[r2SCAN meta-GGA] hexagonal ScTa5 (P-62m), at p = 1 GPa: volume per atom = 19 Å3/atom
[SevenNet-l3i5 (machine-learned potential)] rhombohedral ordered MgS0.5Te0.5 (R3m): volume per atom = 28 Å3/atom
[GFN1-xTB (tight binding)] tetragonal B2AsP (P-4m2): volume per atom = 13 Å3/atom
[PET-OMat-S (machine-learned potential)] trigonal LuScS2 (P-3m1): volume per atom = 19 Å3/atom
[HSE06 hybrid DFT] Nb3Mo13 (Amm2), -1.6% biaxial strain in the (001) plane: volume per atom = 16 Å3/atom
[MACE-MPA-0 (machine-learned potential)] hexagonal V4AuAlB2 (P-6m2): volume per atom = 13 Å3/atom
[r2SCAN meta-GGA] cubic TiMo2Mn (F-43m): volume per atom = 14 Å3/atom
[DFT (PBEsol)] tetragonal Ti2FeIr2CuGa2 (P-4m2), -1.5% (001) biaxial strain: volume per atom = 13 Å3/atom
[rVV10] Hf2NbTe6 (C2/m): volume per atom = 31 Å3/atom
[r2SCAN meta-GGA] tetragonal USbAs (P4/nmm) (remark: doubtful): volume per atom = 25 Å3/atom [experimental value: volume 24.32 Å³/atom (diffraction)]
[PET-OMat-S (machine-learned potential)] triclinic BaAu2SiS3Se (P1), P1 atomic arrangement with 50% mixed pairs: volume per atom = 26 Å3/atom
[r2SCAN meta-GGA] tetragonal Pd5Ag2Te (I4mm), +1.2% [001] uniaxial strain: volume per atom = 17 Å3/atom
[DFT (PBEsol)] Ru2Co3Rh (Pmm2): volume per atom = 12 Å3/atom
[r2SCAN meta-GGA] monoclinic FeCoPt4 (P2_1/m): volume per atom = 14 Å3/atom
[r2SCAN meta-GGA] orthorhombic W2Mo (Cmcm), +2.4% (001) biaxial strain: volume per atom = 16 Å3/atom
[HSE12s] cubic MnIrCoSn (F-43m): volume per atom = 15 Å3/atom